When CaRu₂O₆ (P3̄1m, trigonal) is calculated with r2SCAN, at 300 K with vibrations, the mean atomic volume at T = 300 K (r²SCAN, lattice vibrations included) is 12.77 Å3/atom.
Experimentally, Al2O3 (R-3c) has a volume of 8.53 Å³/atom (diffraction). We ran r2SCAN, at 300 K with vibrations on Al2O3 (P-3m1) and found that its mean atomic volume at T = 300 K (r²SCAN, lattice vibrations included) is 10.24 Å3/atom.
We ran r2SCAN, at 300 K with vibrations on Os₁₁IrSi₁₂ (P1, triclinic) and found that its mean atomic volume at T = 300 K (r²SCAN, lattice vibrations included) is 13.55 Å3/atom.
When YGeAsO₆ (P312, trigonal) is calculated with r2SCAN, at 300 K with vibrations, the mean atomic volume at T = 300 K (r²SCAN, lattice vibrations included) is 11.36 Å3/atom.
We ran r2SCAN, at 300 K with vibrations on Lu3Ga2Al3O12 (Ia-3d) and found that its mean atomic volume at T = 300 K (r²SCAN, lattice vibrations included) is 10.98 Å3/atom.
We ran r2SCAN, at 300 K with vibrations on BaCaLa₂O₂F₆ (Pmma, orthorhombic) and found that its mean atomic volume at T = 300 K (r²SCAN, lattice vibrations included) is 16.58 Å3/atom.
When Mg₃HfNi₈Ga₄ (Pmmm, orthorhombic) is calculated with r2SCAN, at 300 K with vibrations, the mean atomic volume at T = 300 K (r²SCAN, lattice vibrations included) is 13.06 Å3/atom.
We ran r2SCAN, at 300 K with vibrations on Os₁₅PdSi₁₆ (R3, rhombohedral) and found that its mean atomic volume at T = 300 K (r²SCAN, lattice vibrations included) is 13.54 Å3/atom.
We ran r2SCAN, at 300 K with vibrations on LaNi₁₂ (I4/mmm, tetragonal) and found that its mean atomic volume at T = 300 K (r²SCAN, lattice vibrations included) is 12.39 Å3/atom.
When CdMn₄S₅ (I4/m, tetragonal) is calculated with r2SCAN, at 300 K with vibrations, the mean atomic volume at T = 300 K (r²SCAN, lattice vibrations included) is 18.26 Å3/atom.
When Cu₃In (P6₃/mmc, hexagonal) is calculated with r2SCAN, at 300 K with vibrations, the mean atomic volume at T = 300 K (r²SCAN, lattice vibrations included) is 14.08 Å3/atom.
When Na₅Sr₆Mg₇ (P3̄m1, trigonal) is calculated with r2SCAN, at 300 K with vibrations, the mean atomic volume at T = 300 K (r²SCAN, lattice vibrations included) is 36.51 Å3/atom.
In the lab, BaMgF4 (Cmc21) shows a volume of 14.47 Å³/atom (150 K, diffraction). We ran r2SCAN, at 300 K with vibrations on BaMgF₄ (barium magnesium fluoride) (Cmc2₁, orthorhombic) and found that its mean atomic volume at T = 300 K (r²SCAN, lattice vibrations included) is 14.77 Å3/atom.
We ran r2SCAN, at 300 K with vibrations on TbMgB5O10 (P21/c) and found that its mean atomic volume at T = 300 K (r²SCAN, lattice vibrations included) is 9.00 Å3/atom.
When CrNiAl₂ (P4/mmm, tetragonal) is calculated with r2SCAN, at 300 K with vibrations, the mean atomic volume at T = 300 K (r²SCAN, lattice vibrations included) is 13.39 Å3/atom.
We ran r2SCAN, at 300 K with vibrations on LiVRuSi (F-43m) and found that its mean atomic volume at T = 300 K (r²SCAN, lattice vibrations included) is 12.45 Å3/atom.
When YRhB₂O₆ (C2/c, monoclinic) is calculated with r2SCAN, at 300 K with vibrations, the mean atomic volume at T = 300 K (r²SCAN, lattice vibrations included) is 9.30 Å3/atom.
When CaWN₂ (P6₃/mmc, hexagonal) is calculated with r2SCAN, at 300 K with vibrations, the mean atomic volume at T = 300 K (r²SCAN, lattice vibrations included) is 11.32 Å3/atom.
When Lu₃TaO₇ (C222₁, orthorhombic) is calculated with r2SCAN, at 300 K with vibrations, the mean atomic volume at T = 300 K (r²SCAN, lattice vibrations included) is 12.84 Å3/atom.
When Ge₃N₄ (germanium nitride) (I4̄3d, cubic) is calculated with r2SCAN, at 300 K with vibrations, the mean atomic volume at T = 300 K (r²SCAN, lattice vibrations included) is 11.34 Å3/atom.
When antiperovskite Co₃SnC is calculated with r2SCAN, at 300 K with vibrations, the mean atomic volume at T = 300 K (r²SCAN, lattice vibrations included) is 11.33 Å3/atom.
We ran r2SCAN, at 300 K with vibrations on HfZrCu₂ (P4mm, tetragonal) and found that its mean atomic volume at T = 300 K (r²SCAN, lattice vibrations included) is 17.16 Å3/atom.
We ran r2SCAN, at 300 K with vibrations on Hf₂Rh₅PtB (Cm, monoclinic) and found that its mean atomic volume at T = 300 K (r²SCAN, lattice vibrations included) is 14.59 Å3/atom.
When NaSrBi (P-62m) is calculated with r2SCAN, at 300 K with vibrations, the mean atomic volume at T = 300 K (r²SCAN, lattice vibrations included) is 34.20 Å3/atom.